Simulation summary

r2SCAN run on WRu2Ni in P4/mmm, no. 123, uniaxial strain ε = -1% along [001] finished: lowest optical phonon at the zone centre (negative if imaginary) = 116.1 cm⁻¹
rVV10 run on InGeCrF6 in P3, no. 143, uniaxial strain ε = +0.75% along [11-20] finished: lowest optical phonon at the zone centre (negative if imaginary) = 52.01 cm⁻¹
MACE-MPA-0 (machine-learned potential) run on FeRu3 in C2/m (remark: not the ground state) finished: lowest optical phonon at the zone centre (negative if imaginary) = 92.89 cm⁻¹
PBEsol run on MgCdPbZnSe4 in I-4 finished: lowest optical phonon at the zone centre (negative if imaginary) = 39.25 cm⁻¹, mean electronic relative permittivity = 7.190, long-wavelength refractive index (mean over directions) = 2.681, birefringence (extraordinary less ordinary index) = -0.161
r2SCAN run on PTO in P2_1/m, no. 11, +1.5% biaxial strain parallel to (100) finished: lowest optical phonon at the zone centre (negative if imaginary) = 43.24 cm⁻¹, mean electronic relative permittivity = 4.935, long-wavelength refractive index (mean over directions) = 2.221; vs measured: unstrained PbTiO3 (P4mm): electronic permittivity 7 (300 K), refractive index 2.668 (ceramic, at 633 nm, 300 K, ellipsometry)
r2SCAN+D3(BJ) run on Hf2SSe2Te in P3m1, no. 156 finished: lowest optical phonon at the zone centre (negative if imaginary) = 17.50 cm⁻¹
r2SCAN+D3(BJ) run on Zr2PtS6 in P-3m1, no. 164, uniaxial strain ε = +1% along [1-100] finished: lowest optical phonon at the zone centre (negative if imaginary) = 26.89 cm⁻¹
HSE12s run on BaSrAlGe in Amm2, no. 38 finished: lowest optical phonon at the zone centre (negative if imaginary) = 80.55 cm⁻¹
PET-OMat-S (machine-learned potential) run on Sc2YN3 in Cmcm, no. 63 finished: lowest optical phonon at the zone centre (negative if imaginary) = 111.4 cm⁻¹, mean lattice thermal conductivity at 300 K = 7.585 W/(m K), mean lattice thermal conductivity at 300 K with a single isotope of each element = 7.586 W/(m K)
HSE06 run on Sr2CuInO3S in P4/nmm, -0.8% biaxial strain in the (001) plane finished: lowest optical phonon at the zone centre (negative if imaginary) = -34.11 cm⁻¹
PBEsol run on AuInAg2 in P4mm, no. 99 finished: lowest optical phonon at the zone centre (negative if imaginary) = 71.99 cm⁻¹
PET-OMAD-S (machine-learned potential) run on SrPdAg4 in P-6m2, no. 187, -1% biaxial strain parallel to (10-10) finished: lowest optical phonon at the zone centre (negative if imaginary) = 53.49 cm⁻¹